Computed values

formula	space group	functional	remark	result	lab value
RbLiSe	P4/nmm	DFT (PBE)	-	shear modulus 13.2 GPa; Young's modulus 33 GPa	-
MnLaSrO₄	Cmcm	r2SCAN+U	the magnetic order is undecided	largest atomic moment 3.36 μB; magnetisation 0.49 T; size of the spin polarisation at Fermi level 100 %; lead of parallel spins over the best other order 2 meV per magnetic atom	MnLaSrO4 (alloy, I4/mmm): ordered moment 3.3 μB (for Mn, powder neutron diffraction)
AlRbTe₂O₈	C2/m	r2SCAN meta-GGA	-	electronic permittivity by r2SCAN 2.77	-
rutile TiO₂	P4₂/mnm	r2SCANh	-	formation energy -3.35 eV per atom	formation enthalpy -3.26 eV/atom (rutile, 298 K)
LiCrVF6	P42nm	r2SCAN+U	-	largest atomic moment 2.49 μB; magnetisation 0.70 T; lead of parallel spins over the best other order 1.5 meV per magnetic atom	-
Cr₂LiF₆	P4₂nm	r2SCAN+U	-	energy above competing phases 14 meV/atom	-
VBr4	P-43m	r2SCAN+U	-	volume 38.3 Å³ per atom	-
AlBaBO₄	P31c	HSE06 hybrid DFT	-	calculated band gap 6.18 eV	-
LiB2F7	P21	DFT (PBE)	-	density 2.25 g/cm³; energy above competing phases 22 meV/atom; cohesive energy 5.11 eV/atom	-
ThLa₂N₃Cl	R3m	r2SCANh	-	formation energy -1.99 eV per atom	-
PdMnSb	P4/nmm	r2SCAN meta-GGA	-	formation energy -0.40 eV per atom	-
Fe₃Mn₂Li₃O₈	P1	r2SCAN meta-GGA	-	lead of parallel spins over the best other order -353 meV per magnetic atom	-
CsSiBO4	P63mc	DFT (PBE)	-	density 4.19 g/cm³; energy above competing phases 122 meV/atom; cohesive energy 5.83 eV/atom	-
YbHfO3	R3c	r2SCAN meta-GGA	-	formation energy -3.59 eV per atom	-
ThRb₂F₆	P-62m	DFT (PBE)	-	density 5.26 g/cm³; energy above competing phases -64 meV/atom; cohesive energy 5.22 eV/atom	-
Fe₁₃Ge₃	Pm-3m	r2SCAN meta-GGA	-	magnetic moment 2.09 μB per atom	-